First-principles data

evGW0 from r2SCAN run on alumotantite (AlTaO₄) finished: minimum vertical QP gap in eigenvalue-only self-consistent GW with fixed W (evGW0) = 5.94 eV
evGW0 from r2SCAN run on La4Al6O15 [C2/c] finished: minimum vertical QP gap in eigenvalue-only self-consistent GW with fixed W (evGW0) = 8.15 eV
evGW0 from r2SCAN run on Li₂AlF₅ [Cmcm, #63] finished: minimum vertical QP gap in eigenvalue-only self-consistent GW with fixed W (evGW0) = 13.79 eV
evGW0 from r2SCAN run on γ-TaON finished: minimum vertical QP gap in eigenvalue-only self-consistent GW with fixed W (evGW0) = 3.88 eV [expt.: smallest direct gap 2.59 eV (powder, optical)]